Compound; Symmetry; System; Method; Result; experimental value
hexagonal PtGa; #194; -; r²SCAN; average volume per atom 16 Å³ per atom; -
rhombohedral Bi2O3; #148; -; a learned potential, on a structure that the potential relaxed and DFT didn't; "mean atomic volume of the structure optimised with a machine-learned potential and not with DFT 17.95 Å³ per atom; E_f (MLIP energy and geometry, not DFT-relaxed) -1.140 eV per atom; MLIP energy above competing phases (MLIP-relaxed structure, no DFT relaxation) 42 meV/atom"; "Bi2O3 (P-421c): volume 16.88 Å³/atom (diffraction); Bi2O3 (monoclinic, P21/c): formation enthalpy -574 kJ/mol (298 K)"
cubic Ca2As2O7; #227; -; r²SCAN; "shear modulus 124 GPa; tensile modulus 301 GPa"; -
MnFe6Si; Pm-3; (211) surface; r²SCAN; work function Φ 4.2 eV; -